DFT results

At the SevenNet-l3i5 (machine-learned potential) level, Co3NiSi8 (cobalt nickel silicide) (space group Cmmm) shows a volume of 12.9 A^3/atom.
At the PBEsol level, SnHfO4 (tin hafnium oxide) (space group P-421m) shows a hole conductivity effective mass (directional harmonic mean) of 1.694 m₀.
According to PBE, Pd5AuSn2 (space group Amm2) (at 12 GPa) has a density of states within about 0.2 eV of the Fermi energy of 0.341 states/eV per atom.
According to SevenNet-0 (machine-learned potential), the Ni-Cu-Sn compound NiCuSn2 (space group Pnnm) has a Hill shear modulus of 18.22 GPa and a VRH Young's modulus of 51.17 GPa.
According to r2SCAN, zinc blende aluminum nitride has an E − E(P63/mmc) of -95.60 meV/atom.
According to LDA, BaGeCO (space group P3m1) has a volume of 16.8 A^3/atom.
Experimentally, BN (F-43m) has a volume of 5.91 Å³/atom (diffraction). At the LDA level, rhombohedral boron nitride shows a volume of 8.7 A^3/atom.
Measurements on NiFe (P4/mmm) find a volume of 11.49 Å³/atom (diffraction). At the PET-OMat-S (machine-learned potential) level, the Ni-Fe compound NiFe (space group C2/m) shows a volume of 11.2 A^3/atom.
At the PBEsol level, GaAlO3 (gallium aluminum oxide) (space group R3m) shows a unit-cell parameter a of 3.076 Å, a length of lattice vector c of 17.54 Å, a mass per unit volume of 5.013 g/cc, a mean distance to the closest neighbouring atom of 1.888 Å, a min. O–1NN distance of 1.776 Å and a maximum distance from O to its first-shell neighbors of 2.041 Å.
According to PBEsol, Lu2HgS4 (lutetium mercury sulfide) (space group Fd-3m) has a mass per unit volume of 6.817 g/cc, a mean distance to the closest neighbouring atom of 2.575 Å, a unit-cell parameter a of 10.98 Å and a mean Hg-site bond distance (CN = 4) of 2.545 Å.
According to WC, CrMoN2 (chromium molybdenum nitride) (space group P-3m1) (remark: doubtful) has a density of states within about 0.2 eV of the Fermi energy of 0.683 states/eV per atom and a mean magnitude of the group velocity on the Fermi surface of 4.362 10⁵ m/s.
At the PBEsol level, Si2GeO6 (space group C222) (-1% uniaxial strain along [100]) shows a unit-cell parameter a of 5.091 Å, a b of 9.061 Å, a length of lattice vector c of 5.701 Å, a mass per unit volume of 2.838 g/cc, a mean distance to the closest neighbouring atom of 1.629 Å and a min. Si–1NN distance of 1.612 Å.
At the PBE level, K2Au2GeSe4 (space group Fddd) shows a bulk modulus K of 15 GPa.
At the MACE-MPA-0 (machine-learned potential) level, the Mg-Y-Bi compound Mg3Y2Bi4 (space group P-43m) shows an aggregate compressional wave velocity VP of 2.982 km/s, a transverse acoustic velocity vT in polycrystalline form of 0.915 km/s and an elastic-constant Debye temperature TD of 92.49 K.
At the SCAN level, CuAuBrI (space group Pmm2) (remark: doubtful: the gap is so narrow that the bands may be crossed or inverted) shows a calculated lowest direct bandgap of 0.116 eV.
According to WC, the Fe-Co-Pt compound Fe3Co3Pt2 (space group Pmmm) has a calculated electronic band gap of 0.00 eV.